{"compound": "ScBiAl2O6", "space_group": "R3", "method": "SCAN", "mean electron mass [electron masses]": 0.83}
{"compound": "rutile-type vanadium(II) fluoride", "system": "-0.5% biaxial strain in the (001) plane", "method": "PBE+U", "volume [Å³ per atom]": 13, "observed": "unstrained VF2 (P42/mnm): volume 12.44 Å³/atom (diffraction)"}
{"compound": "MnFe", "space_group": "P4/mmm", "system": "+2.4% uniaxial strain along [001]", "method": "MEAM (force field)", "lowest optical phonon at the zone centre (negative if imaginary) [cm⁻¹]": 130.9}
{"compound": "LuYO3", "space_group": "P3m1", "method": "MS2", "hole mass (harmonic mean over directions) [m_e]": 0.843}
{"compound": "Ge3Si5", "space_group": "P3m1", "system": "-3% biaxial strain in the (0001) plane", "method": "Tersoff (force field)", "energy relative to the unstrained cell [meV/atom]": 25.03, "mean in-plane stress, positive in tension [GPa]": -6.596}
{"compound": "TiSi3O8", "space_group": "P-4m2", "system": "P-4m2 order", "method": "rigid-ion Morse (force field)", "volume [Å³ per atom]": 18}
{"compound": "NdRuO3", "space_group": "Pm-3m", "method": "TPSS", "net moment [μB per atom]": 0.4}
{"compound": "zinc-blende CdTe", "space_group": "F-43m", "method": "PBE+D3(BJ)", "shear modulus (Hill average) [GPa]": 12.47, "Young's modulus (Hill average) [GPa]": 33.91, "elastic constant C11 [GPa]": 49.96, "elastic constant C12 [GPa]": 35.35, "elastic constant C44 [GPa]": 17.85, "observed": "shear modulus 14.2 GPa, Young's modulus 35.9 GPa (ceramic, 298 K, hot pressed), C11 56.2 GPa (zinc blende, 77 K), C12 36.8 GPa (cubic, single crystal), C44 19.6 GPa (zinc blende)"}
{"compound": "LaYAl2O6", "space_group": "R32", "system": "-1.2% uniaxial strain along [0001]", "method": "revPBE", "mean electron mass [electron masses]": 1.36}
{"compound": "Cr2SSe", "space_group": "P4mm", "method": "DFT (LDA)", "net moment [μB per atom]": 0.2}
{"compound": "Sc6MgCdC2", "space_group": "Fm-3m", "system": "-1.5% biaxial strain in the (001) plane", "method": "DFT-PBE", "volume [Å³ per atom]": 19}
{"compound": "AlB2-type MgB2", "space_group": "P6/mmm", "method": "DFT-PBE", "energy of formation [eV per atom]": -0.1, "observed": "formation enthalpy -51.5 kJ/mol (calorimetry)"}
{"compound": "Mg4S3Te", "space_group": "P3m1", "method": "DFT-HSE06", "computed band gap [eV]": 1.8}
{"compound": "NaLi2F3", "space_group": "P2/m", "system": "+0.5% biaxial strain in the (010) plane", "method": "HSE06@PBE", "computed band gap [eV]": 9.8}
{"compound": "Ga2TeSe", "space_group": "R3m", "system": "-3.6% biaxial strain in the (0001) plane, other dimensions held", "method": "PET-OMAD-S+D3(BJ) (machine-learned potential)", "lowest optical phonon at the zone centre (negative if imaginary) [cm⁻¹]": 43.52}
{"compound": "wurtzite InP", "space_group": "P63mc", "system": "+3.6% uniaxial strain along [0001]", "method": "RPBE", "computed band gap [eV]": 0.6, "observed": "InP (P63mc): band gap 1.42 eV (nanostructure, 300 K, photoluminescence)"}
{"compound": "Al4NP3", "space_group": "R3m", "method": "DFT-PBE", "density [g/cm³]": 2.456, "mean distance to the nearest neighbour [Å]": 2.201, "lattice constant a [Å]": 3.709, "lattice constant c [Å]": 36.58, "mean distance from the Al site to its first shell of neighbours [Å]": 2.270}
{"compound": "GeSb2Te4 (GST124)", "system": "2D sheet, +1% uniaxial strain in its plane, at right angles to a shortest lattice vector", "method": "DFT (LDA)", "remark": "doubtful", "electron affinity [eV]": 4.4}
{"compound": "TiNb2TaC4", "space_group": "P2/m", "system": "+1.2% uniaxial strain along [010]", "method": "PET-MAD-S 1.6 (machine-learned potential)", "remark": "without LO-TO splitting", "top optical phonon [cm⁻¹]": 656}
{"compound": "Co3In2", "space_group": "R-3m", "method": "PET-OMat-S (machine-learned potential)", "bulk modulus [GPa]": 99}
{"compound": "cubic silver oxide", "system": "+1.6% uniaxial strain along [110]", "method": "DFT-PBE", "lowest optical phonon at the zone centre (negative if imaginary) [cm⁻¹]": 44.50}
{"compound": "NbZrCrN3", "space_group": "I4mm", "method": "optB88-vdW", "net moment [μB per atom]": 0.0}
{"compound": "Cu2CdWO4", "space_group": "I4mm", "system": "at 8 GPa", "method": "DFT-PBEsol", "density [g/cm³]": 8.384, "mean distance to the nearest neighbour [Å]": 1.986, "shortest distance from W to its first shell of neighbours [Å]": 1.874, "longest distance from W to its first shell of neighbours [Å]": 1.874, "change in volume [%]": -24.09}
{"compound": "YTi2NbO8", "space_group": "I-4", "method": "DFT-PBEsol", "hole mass (harmonic mean over directions) [m_e]": 1.820}